AM05 gives AgCuIn₄(100) [I422] (6.8 Å thin film) a work function of 3.93 eV.

RPBE predicts that zinc-blende FeN(110) [F4̄3m] (16.2 Å thin film) (remark: doubtful) has a work function of 4.50 eV.

PW91 predicts that a (10-10) film of Ru (about 7 Å thick, with Pt for the outermost Ru) has a work function of 5.51 eV.

DFT-LDA predicts that the (001) surface of MnS2 [Pa-3] (5.5 Å film) (remark: doubtful) has a work function of 4.55 eV.

r2SCAN+rVV10 gives a sheet of TaS₂ [R3̄m] (2L) a work function of 5.16 eV. As measured, TaS2 (P63/mmc) has a work function of 5.6 eV.

DFT (r2SCAN) predicts that a (100) film of HfTiGeSi₃ (~9 Å thick, indexed on the ordered crystal's axes) has a work function of 4.07 eV.

DFT-LDA predicts that TiNiSi₂(100) [Pmn2₁] (9.5 Å thin film) has a work function of 4.48 eV.

DFT-LDA gives MgSc₂Ga₂(100) [P4/mbm] (3.6 Å thin film) a work function of 3.56 eV.

DFT (PBE) gives CoNiSi(110) [F4̄3m] (7.6 Å thin film) a work function of 4.53 eV.

DFT (PBEsol) predicts that ordered Sc₀.₈In₀.₂N(100) [C2/m] (18.4 Å thin film) has a work function of 3.42 eV.

DFT-LDA predicts that a sheet of VOCl [Pmmn] (1-layer slab) has a work function of 5.50 eV.

DFT-LDA predicts that TiMo(010) [Cmmm] (6.9 Å thin film) has a work function of 4.92 eV.

WC gives the (111) surface of Au [Fm-3m] (16.5 Å film) a work function of 5.25 eV. Experimentally, it has a work function of 5.26 eV (fcc, single crystal, (111) face).

DFT (PBEsol) gives a sheet of C [R3̄m] (2L) a work function of 4.57 eV. As measured, C (graphene) has a work function of 4.5 eV (monolayer, neutral graphene).

DFT-LDA predicts that the neutral V_Sb defect (site 1 of 2) in a sheet of GeSb₂Te₄ (28-atom simulation cell) (remark: doubtful) has a work function of 5.36 eV.

rev-vdW-DF2 gives the Sb_Sn defect in a sheet of HfSnS₂Se₂ (dopant: Sb, 16.7%) a work function of 6.40 eV.

DFT (PBE) predicts that HfMoN₂(112̄0) [P6̄m2] (5.5 Å thin film) has a work function of 3.52 eV.

AM05 predicts that L12 PdNi₃(111) (6.3 Å thin film) has a work function of 4.86 eV.

DFT (PBEsol) predicts that Pt₂Si₃(0001) [P6₃/mmc] (12.0 Å thin film) has a work function of 4.39 eV.

DFT-LDA predicts that a (110) film of AuPt (~8 Å thick) has a work function of 5.81 eV.

vdW-DF-cx gives a sheet of VSe₂ [P3̄m1] (1-layer slab) a work function of 5.11 eV. Experiment gives VSe2 (P-3m1) a work function of 5 eV (film, 1 layer, 300 K, synchrotron photoemission).

DFT-LDA predicts that a sheet of TiSnS₂Se₂ [P2/m] (2L) has a work function of 6.06 eV.

DFT (r2SCAN) predicts that B20 NiSi(001) [P2₁3] (9.0 Å thin film) has a work function of 4.81 eV. Measurements on NiSi (Pnma) find a work function of 4.7 eV.

r2SCAN+SOC predicts that CoNiGeSi₃(112̄0) [R3m] (3.9 Å thin film) has a work function of 4.68 eV.

DFT (PBE) gives AlFe(110) [Pm3̄m] (8.0 Å thin film) a work function of 4.55 eV.

DFT (PBE) predicts that the (100) surface of RhO2 [P42/mnm] (11.2 Å film) has a work function of 6.43 eV.

r2SCAN+rVV10 gives BaCuRuAs₂(100) [I4̄m2] (8.3 Å thin film) a work function of 3.63 eV.

optB88-vdW predicts that ordered Hf₀.₈Zr₀.₂N(010) [Immm] (6.8 Å thin film) has a work function of 2.58 eV.

DFT (PBEsol) predicts that AuAg₃(001) [Pmmn] (14.9 Å thin film) has a work function of 4.80 eV.

WC gives eta2-AlCu(100) (6.0 Å thin film) a work function of 4.13 eV.

DFT-LDA predicts that the (11-20) surface of ThPb [R-3m] (8.7 Å film) has a work function of 3.47 eV.

DFT (PBEsol) predicts that rock-salt CdSe(001) (11.5 Å thin film) has a work function of 5.22 eV.